Re2Tc5Os2Ge (space group Amm2) was studied in r²SCAN, where its compression modulus equals 336 GPa.
Within r2SCAN+rVV10, Ru2SiO7 (space group I-4m2) is found to have a formation enthalpy of -1.47 eV/atom.
Within r2SCAN+U, Li2Zn6FeAlO8(CO3)2 (space group Pc) is found to have a compression modulus of 110 GPa.
ReMnGe2 (space group P21) was studied in r²SCAN (remark: the magnetic order is undecided), where its maximum local magnetic moment equals 3.43 μB, its saturation magnetisation μ_0M_s equals 0.00 T, its spin polarization ratio at the Fermi energy (absolute value) equals 0.00 % and its energy of the lowest non-ferromagnetic order relative to the ferromagnetic state equals -5 meV per magnetic atom.
Within r²SCAN, Mg2ScV3N6 (space group C2/m) is found to have a compression modulus of 232 GPa.
Within r²SCAN, CuAsTe(201) surface (space group Pnma) is found to have a γ_surf of 0.43 J m-2.
Within PBEsol+DMFT at 600 K with U = 4.2 eV and a fixed double counting, paramagnetic, HfNi3 (space group Pm-3m) (u: 4.2, double counting: fixed, bands: pbesol, kelvin: 600) is found to have a paramagnetic DMFT band gap of 0.0 eV, a DMFT mass enhancement of 1.04, a DMFT electronic specific heat coefficient per formula unit of 3.4 mJ/(mol K²), a maximum single-axis long-lived local moment of the paramagnetic phase from DMFT of 0.00 μB and a maximum instantaneous local moment along a single axis (DMFT) of 1.01 μB.
Within r²SCAN, UCo (space group Fd-3m) is found to have a net magnetization of 0.50 Bohr magnetons per atom.
KSrLaTi2ReO9 (space group P3c1) was studied in r2SCAN+U, where its volumetric mass density equals 6.31 g/cm³ and its energy relative to competing phases equals 45 meV per atom.
Within r²SCAN, Mn4SiO10 (space group P-421m) is found to have a compression modulus of 265 GPa.
Within r²SCAN, SrV3In5 (space group P4/nmm) is found to have a volumetric mass density of 6.02 g/cm³, an energy relative to competing phases of 162 meV per atom, a cohesive energy Ec of 3.18 eV/atom and an electronic DOS g(EF) of 0.62 per eV per atom.
Cu22BeAl4 (space group F-43m) was studied in r²SCAN, where its volume per atom equals 11.8 Å³ per atom.
ZrW2B6 (space group R-3m) was studied in r²SCAN, where its net magnetization equals 0.00 Bohr magnetons per atom.
tetragonal TlInSe2 (space group I4/mcm) was studied in r2SCAN+rVV10, where its volume per atom equals 27.9 Å³ per atom. Experimentally, it has a volume of 27.77 Å³/atom (diffraction).
bismuth oxide (space group Pnma) was studied in r²SCAN, where its volume per atom equals 15.3 Å³ per atom. In experiments on Bi2O3 (P-421c), the volume is 16.88 Å³/atom (diffraction).
MgMo2Se7 (space group P21) was studied in r2SCAN+rVV10, where its net magnetization equals 0.00 Bohr magnetons per atom.
Within r²SCAN, TiSnSi (space group P4/nmm) is found to have a net magnetization of 0.00 Bohr magnetons per atom.
Within r2SCAN+rVV10, CuAuTa2Se5 (space group Pm) is found to have a maximum local magnetic moment of 0.15 μB, a saturation magnetisation μ_0M_s of 0.00 T, a spin polarization ratio at the Fermi energy (absolute value) of 0.00 % and an energy of the lowest non-ferromagnetic order relative to the ferromagnetic state of -5 meV per magnetic atom.
Within r²SCAN, Sr2YSnN3 (space group P63mc) is found to have a volume per atom of 18.4 Å³ per atom.
Within GGA-PBEsol, Mn2Be (space group I4/mcm) is found to have a net magnetization of 0.00 Bohr magnetons per atom.
Within PBEsol+DMFT at 600 K with a fixed double counting, paramagnetic, Fe5Si3 (space group P63/mcm) (double counting: fixed, bands: pbesol, kelvin: 600) is found to have a paramagnetic DMFT band gap of 0.0 eV, a DMFT mass enhancement of 2.68, a DMFT electronic specific heat coefficient per formula unit of 110.5 mJ/(mol K²), a maximum single-axis long-lived local moment of the paramagnetic phase from DMFT of 1.13 μB and a maximum instantaneous local moment along a single axis (DMFT) of 2.02 μB. When Fe5Si3 (P63/mcm) is measured, the band gap is 0 eV (metallic, no gap).
Within PBEsol+DMFT at 600 K with a fixed double counting, Ni2Pd3Cu (space group P4/mmm) is found to have a smaller of the magnetic-ion shares of the valence and conduction band edge states in DMFT, taken as 0 when no gap exists or a wide band sets it of 0.00 %.
wurtzite-derived cadmium germanium nitride was studied in r2SCAN+rVV10, where its shear modulus G equals 75 GPa and its Young's modulus of elasticity equals 195 GPa.
SrCuTiS3 (space group Cmcm) was studied in r²SCAN, where its compression modulus equals 70 GPa.
The (103) surface of MnPt2 (space group P4/mmm) was studied in r²SCAN, where its γ_surf equals 1.72 J m-2.
Within r²SCAN, Mg2NbN3 (space group P21/c) is found to have a shear modulus G of 133 GPa and a Young's modulus of elasticity of 315 GPa.
Sc6CdGaC2 (space group Fm-3m) was studied in r²SCAN, where its compression modulus equals 103 GPa.
MnHfN2 (space group P63mc) was studied in r²SCAN, where its magnetization allowing for noncollinear spins equals 0.00 T and its m_net per magnetic atom (spins free to rotate) equals 0.00 μB.
Ga2TeF4 (space group P4/nmm) was studied in r2SCAN+rVV10, where its net magnetization equals 0.00 Bohr magnetons per atom.
Within GGA-PBEsol, the (103) surface of CaNiN (space group P42/mmc) (no spin) is found to have a γ_surf of 1.54 J m-2.
Within r2SCANh, NaTmZnWO6 (space group P21) (remark: 4f levels left out) is found to have a calculated min. direct gap of 4.64 eV.
IrTaO5 (space group P-1) was studied in r2SCAN+rVV10, where its maximum local magnetic moment equals 0.61 μB, its saturation magnetisation μ_0M_s equals 0.00 T, its spin polarization ratio at the Fermi energy (absolute value) equals 0.00 % and its energy of the lowest non-ferromagnetic order relative to the ferromagnetic state equals -23 meV per magnetic atom.